| compound | symmetry | case | method | remark | result | measured |
|---|---|---|---|---|---|---|
| CaZn$_{3}$SeTe$_{3}$ | #160 | -1.6% biaxial strain in the (0001) plane | r²SCAN | - | lowest zone-centre optic mode frequency (negative when imaginary) 18.79 cm^-1; average ε$_{∞}$ 6.535; zero-frequency electronic refractive index (directional average) 2.557 | - |
| strontium hexafluorogermanate | #225 | - | PBEsol | - | average ε$_{∞}$ 1.876; zero-frequency electronic refractive index (directional average) 1.370; double refraction (n$_{e}$ − n$_{o}$) 0.000; lowest zone-centre optic mode frequency (negative when imaginary) -30.29 cm^-1 | - |
| Ge$_{2}$BiSbS$_{5}$ | #8 | on the lattice of Ge2BiSbSe5 | PBEsol | without LO-TO splitting | top zone-centre optical mode 297 cm^-1 | - |
| BeZnCd$_{4}$Se$_{6}$ | #8 | - | HSE06 | without LO-TO splitting | top zone-centre optical mode 445 cm^-1 | - |
| RbAg$_{3}$Te$_{2}$ | #164 | - | LDA | doubtful: it relaxed to a cell whose proportions differ from the given one's by over 8% | theoretical E$_{g}$^dir 1.749 eV | - |
| ZnAlBO$_{4}$ | #82 | +0.8% biaxial strain in the (001) plane | PET-OMAD-S (machine-learned potential) | - | atomic volume 10 Å3/atom | - |
| Ruddlesden-Popper Sr2TiO4 | I4/mmm | +1.5% biaxial strain in the (110) plane | r²SCAN | - | lowest zone-centre optic mode frequency (negative when imaginary) 104.0 cm^-1; mean κ$_{lat}$ (T = 300 K) 5.376 W/(m K); phonon thermal conductivity κ$_{ph}$ in the plane normal to c at room temperature 6.056 W/(m K); c-axis component of the lattice thermal conductivity tensor at room temperature 4.014 W/(m K); isotopically pure lattice thermal conductivity κ$_{pure}$ at room temperature, averaged over x, y and z 5.393 W/(m K) | Sr2TiO4 (I4/mmm): thermal conductivity = 2.9 W/(m K) (film, 200 nm, along c, 295 K, time-domain thermoreflectance) |
| Ca$_{2}$Zn$_{2}$O$_{2}$SeTe | #156 | - | r²SCAN | without LO-TO splitting | top zone-centre optical mode 596 cm^-1 | - |
| Bi$_{2}$PbSnO$_{6}$ | #148 | - | PBEsol | - | lowest zone-centre optic mode frequency (negative when imaginary) 59.31 cm^-1; average ε$_{∞}$ 5.997; mean κ$_{lat}$ (T = 300 K) 2.155 W/(m K); phonon thermal conductivity κ$_{ph}$ in the plane normal to c at room temperature 2.323 W/(m K); c-axis component of the lattice thermal conductivity tensor at room temperature 1.819 W/(m K); isotopically pure lattice thermal conductivity κ$_{pure}$ at room temperature, averaged over x, y and z 2.157 W/(m K) | - |
| Pt$_{7}$Ni | #225 | +2% biaxial strain in the (001) plane, other dimensions held | r2SCAN+rVV10 | - | electronic DOS in a window of about ±0.2 eV centered on the Fermi energy 1.398 states/eV per atom; degree of spin polarisation around E$_{F}$ -34.05 %; largest local magnetic moment (spin contribution) 1.160 Bohr magnetons; total energy per atom referenced to zero strain 19.78 meV atom⁻¹; mean in-plane normal stress in the tension-positive convention 10.32 GPa | - |
| ordered Sr$_{0.5}$Ca$_{1.5}$P | #166 | - | rVV10 | - | atomic volume 36 Å3/atom | - |
| MnTiF6 | Fm-3m | +2% uniaxial strain along [111], other dimensions held | r²SCAN | - | lowest zone-centre optic mode frequency (negative when imaginary) 24.10 cm^-1 | - |
| fluorite-type platinum dialuminide | - | -2.4% uniaxial strain along [111] | SevenNet-l3i5 (machine-learned potential) | - | total energy per atom referenced to zero strain 1.837 meV atom⁻¹; uniaxial stress (tension positive) -1.467 GPa | - |
| SrRuO$_{4}$F | #12 | on the lattice of CaRuO4F | SevenNet-l3i5 (machine-learned potential) | without LO-TO splitting | top zone-centre optical mode 876 cm^-1 | - |
| Zr$_{2}$PdGa | #123 | - | r²SCAN | - | electronic DOS in a window of about ±0.2 eV centered on the Fermi energy 0.699 states/eV per atom; intraband plasma frequency ω$_{p}$ (isotropic average) 4.247 eV; in-plane Drude plasma frequency 4.566 eV; ω$_{p}$ ∥ c 3.522 eV; directionally averaged resistivity–mean free path product 13.13 10⁻¹⁶ Ω m²; ρ$_{0λ}$ within the basal plane 11.41 10⁻¹⁶ Ω m² | - |
| BaCaCuGe | #160 | - | HSE06 | - | E$_{f}$ -0.4 eV/atom | - |
| Ni$_{2}$CoIn$_{3}$ | #65 | - | r²SCAN | - | E$_{f}$ -0.1 eV/atom | - |
| tricopper arsenide | #182 | - | MACE-MPA-0 (machine-learned potential) | - | lowest zone-centre optic mode frequency (negative when imaginary) -52.85 cm^-1 | - |
| MoOBr$_{2}$I$_{2}$ | #12 | - | rVV10 | - | lowest zone-centre optic mode frequency (negative when imaginary) -57.49 cm^-1 | - |
| bismuth tantalate | #88 | - | PBEsol | - | atomic volume 13 Å3/atom | BiTaO4 (Pnna): volume = 13.72 Å³/atom (diffraction) |
| NaBiZr$_{2}$O$_{6}$ | #146 | - | HSE06 | - | theoretical band gap 4.6 eV | - |
| Rb$_{3}$Sc$_{2}$AlSb$_{3}$H$_{3}$ | #146 | - | PET-MAD-S 1.6+D3(BJ) (machine-learned potential) | - | atomic volume 29 Å3/atom | - |
| RbO$_{2}$Cl | #63 | +1% biaxial strain in the (001) plane, other dimensions held | PBEsol | without LO-TO splitting | top zone-centre optical mode 822 cm^-1 | - |
| HfCo3B | Pm-3m | - | mBEEF | - | electronic DOS in a window of about ±0.2 eV centered on the Fermi energy 0.302 states/eV per atom | - |